Measurements on HfGeTe4 (Cmc21) find an optical gap of 0.6 eV (assuming an indirect gap, at room temperature, from a Tauc plot of absorption). At the hybrid DFT (HSE06) level, monoclinic HfGeTe$_{4}$ (space group C2/m) shows a theoretical E$_{gap}$ of 0.29 eV.
When GaSe (P63mc) is measured, the band gap is 2.3 eV (film, 3 layers, 77 K, scanning tunnelling spectroscopy). At the hybrid DFT (HSE06) level, delta-GaSe (space group P63mc) shows a theoretical E$_{gap}$ of 1.87 eV.